First-principles data

* BaSe2S in No. 113, -1% uniaxial strain parallel to [100]: HSE06 hybrid DFT (remark: without LO-TO splitting) ω_max(Γ) 393 1/cm
* tetradymite-type Sb2SeTe2, strained +4.5% in shear between [1-100] and [0001]: evGW0@r2SCAN computed band gap 0.30 eV; vs experiment: unstrained Sb2SeTe2 (R-3m): band gap 0.34 eV (296 K, optical transmission)
* YCuSn in P63mc, on the lattice of ZrCuSn: HISS lowest q = 0 optical phonon frequency ν_opt (minus sign if imaginary) 126.8 1/cm
* W3TiN4 in No. 6: HSE06 hybrid DFT DOS within ~0.2 eV of EF 0.083 states/eV per atom
* ordered SrMnSn0.75Ge0.25 in No. 107: HSE06 hybrid DFT (remark: not the ground state) magnetization M 1.62 μB per atom
* Y4N2O3 in C2/m: HSE06 hybrid DFT computed direct gap Eg,dir 3.194 eV
* Cu2AlGaS4 in I-4: r2SCAN meta-GGA static εr 8.8
* BaSr2SiO5 in No. 69: DFT (PBEsol) (remark: doubtful: the cell and its end members may not have kept one structure) excess enthalpy over a mechanical mixture of I4/mcm Ba3SiO5 and I4/mcm Sr3SiO5 42.85 meV atom⁻¹